DFT results

## β-Ge₃N₄, initialized in the P63/m phase
PET-OMat-S (machine-learned potential) results
energy relative to the P31c structure: 5.09 meV/atom

## monoclinic SnSi₂O₆ (C2, monoclinic), +3% [100] uniaxial strain, lateral dimensions fixed
PBEsol results
calculated smallest direct gap: 3.491 eV

## CoCl2, sheet, +0.5% uniaxial strain in its plane, at right angles to a shortest lattice vector
PBE+U results
electron affinity: 4.80 eV

## Mo2AsP (P-6m2)
PBEsol results
volume: 15.0 Å³ per atom

## orthorhombic ordered Sn₀.₁₂₅Ge₀.₁₂₅Si₀.₇₅ (Amm2, orthorhombic), uniaxial strain ε = +0.8% along [010]
PBEsol results
calculated band gap: 0.00 eV

## monoclinic ZrTa₂Nb₃N₆ (C2/m, monoclinic), P = 4 GPa
PBEsol results
volume: 10.6 Å³ per atom

## monoclinic Hf₂Ta₃O₁₀ (C2/m, monoclinic)
MACE-MPA-0 (machine-learned potential) results
remark: without LO-TO splitting
top optical phonon: 611 cm⁻¹

## Na2CoGaO4 (P-3m1)
PBE results
mean electron mass: 1.86 electron masses

## Mg4Se3S5 (P1)
r2SCAN results
mean electron mass: 0.26 electron masses

## NiPO3 (R3m)
PBEsol results
remark: doubtful
lattice constant c: 7.147 Å
mean distance from the Ni site to its 3 nearest neighbours: 1.901 Å

## hcp Au (P63/mmc)
PET-MAD-S 1.6 (machine-learned potential) results
lowest optical phonon at the zone centre (negative if imaginary): 39.12 cm⁻¹

## In₃GaSe₃S, free-standing 2D crystal, under an in-plane biaxial strain of +1.5%
PBEsol results
energy relative to the unstrained cell: 3.213 meV/atom
mean in-plane stress, positive in tension: 1.071 N/m

## hexagonal BaSnGe₃O₉ (P6̄c2, hexagonal), P = 16 GPa
rigid-ion Morse (force field) results
volume: 13.9 Å³ per atom
observed: BaSnGe3O9 (P-6c2) at ambient pressure: volume = 15.04 Å³/atom (diffraction)

## InGaPSb (P3m1), on the lattice of InGaAsSb
PBE results
bulk modulus: 38 GPa

## hexagonal ordered CdS₀.₅Te₀.₅ (P6₃mc, hexagonal), P3m1 atomic arrangement with 50% mixed pairs
PBE results
remark: doubtful: the gap is so narrow that the bands may be crossed or inverted
calculated band gap: 0.07 eV

## orthorhombic KBiHf₂O₆ (Pmm2, orthorhombic), uniaxial strain ε = +1.5% along [100]
PBEsol results
energy relative to the unstrained cell: 2.047 meV/atom
uniaxial stress, positive in tension: 3.347 GPa